DFT results

formula & space group & case & theory & remark & result & experiment \\
\hline
Al4PBiSb2 & I-42m & - & SCAN & doubtful: it includes the strain energy of another functional's geometry & formation energy -0.22 eV/atom & - \\
magnesium oxide (MgO) & R3m & constrained to the ZnO lattice & vdW-DF-cx & - & computed band gap 3.61 eV & unstrained MgO (Fm-3m): band gap 7.77 eV (reflectance) \\
SbInO3 & Pnma & [010]–[001] shear strain: +3.6% & evGW0@r²SCAN & - & computed smallest direct gap 3.214 eV & - \\
Hf-Ga compound Hf2Ga3 & P-1 & - & PET-MAD-S 1.6 (machine-learned potential) & without LO-TO splitting & highest zone-center phonon frequency 224 cm-1 & - \\
potassium rhodium selenide (KRhSe2) & R-3m & +2% axial strain along [0001] at fixed cross-section & DFT (PBEsol) & - & mean electron effective mass 0.28 m_e & - \\
cuprite Cu2O & - & [110]–[001] shear strain: +2.25% & DFT (PBEsol) & - & hole mass (harmonic mean over directions) 0.326 m_e; energy relative to the unstrained cell 0.060 meV/atom; shear stress 0.096 GPa & unstrained Cu2O (cuprite, Pn-3m): hole mass 0.575 m_e (time-resolved cyclotron resonance) \\
U-Fe-Ga compound UFeGa & P-62m & uniaxial strain ε = +0.8% along [0001] & MACE-MPA-0 (machine-learned potential) & - & energy relative to the unstrained cell 0.377 meV/atom; uniaxial stress, positive in tension 0.925 GPa & - \\
Ti3Ni3GeSi2 & Imm2 & - & DFT (PBEsol) & doubtful & mean electron effective mass 0.85 m_e & - \\